Calculated properties

formula & symmetry & case & functional & volume [Å³ per atom] & experiment \\
\hline
Zr$_{3}$N$_{2}$ (zirconium nitride) & #166 & uniaxial [1-100] strain of +2.4% & PBEsol & 14 & - \\
AlBN$_{2}$ & #115 & P = 2.5 GPa & WC & 8 & - \\
intermetallic Ti$_{5}$Ru & #123 & - & AM05 & 16 & - \\
intermetallic Ta$_{5}$Ru & #12 & - & HSE06 & 17 & - \\
Ba$_{5}$SSe$_{4}$ & #71 & - & optPBE-vdW & 36 & - \\
FeB-type TiSi & Pnma & +1.6% biaxial strain in the (100) plane & r²SCAN & 15 & - \\
intermetallic MgCuPd$_{2}$ & #123 & - & MS1 & 14 & - \\
La$_{3}$LuO$_{6}$ (lanthanum lutetium oxide) & #156 & uniaxial [0001] strain of +2.4% & r²SCAN & 16 & - \\
CaRh$_{3}$SiGe & #187 & - & PBEsol & 16 & - \\
cubic KTaO$_{3}$ & - & initial space group P4mm & PBEsol & 13 & volume = 12.69 Å³/atom (298 K, diffraction) \\
CdBe$_{3}$Te$_{4}$ (cadmium beryllium telluride) & #160 & - & r²SCAN & 26 & - \\
intermetallic Ta$_{2}$CuAl & #139 & - & HSE06 & 16 & - \\
Mg$_{2}$Pb$_{2}$SnS$_{5}$ (magnesium lead tin sulfide) & #160 & - & vdW-DF-C09 & 23 & - \\
intermetallic LaAgPb & #186 & - & HSE06 & 28 & - \\
AlInGa2N2As2 & Pm & - & PET-OMat-S (machine-learned potential) & 18 & - \\
Rb$_{2}$MgCdF$_{6}$ (rubidium magnesium cadmium fluoride) & #225 & - & LDA & 14 & - \\